Simulation summary

formula & symmetry & method & result & experiment \\
\hline
Y2OS2 & Ibam, #72 & LDA & volume 18.2 Å³ per atom & Y2OS2 (P21/c): volume = 19.20 Å³/atom (293 K, diffraction) \\
SrPbP & P4/nmm & MACE-MPA-0 (machine-learned potential) & energy of formation -0.68 eV per atom & - \\